Computed values

We ran AM05 on IrIn2 (P4/mmm) and found that its Debye temperature ΘD from the average sound velocity is 247.5 K.
When Ca2MgAsClI2 (Pm) is calculated with BEEF-vdW (remark: doubtful), the directional harmonic mean hole mass ⟨1/mh*⟩⁻¹ is 1.236 m0.
When GePb3C3Sn (Cm) is calculated with DFT-HSE06, the average volume per atom is 20.4 A^3/atom.
We ran PET-OMat-S (machine-learned potential) on CsCl-type rhodium aluminide (under biaxial strain of +2% in the (111) plane) (remark: without LO-TO splitting) and found that its top zone-centre optical mode is 288 1/cm.
We ran rVV10 on vanadium(IV) telluride (VTe2) (P63mc) and found that its average volume per atom is 26.9 A^3/atom. In experiments on VTe2 (C2/m), the volume is 24.47 Å³/atom (diffraction).
We ran DFT-HSE06 on ZnNbPt2 (P4/mmm) (constrained to the MgNbPt2 lattice) (remark: without LO-TO splitting) and found that its top zone-centre optical mode is 218 1/cm.
When LaAgMgIn4 (P4/mmm) is calculated with DFT-HSE06, the average volume per atom is 25.5 A^3/atom.
We ran r2SCANh on LiLaS2 (R3m) and found that its theoretical lowest direct band-gap energy E_dir is 3.424 eV.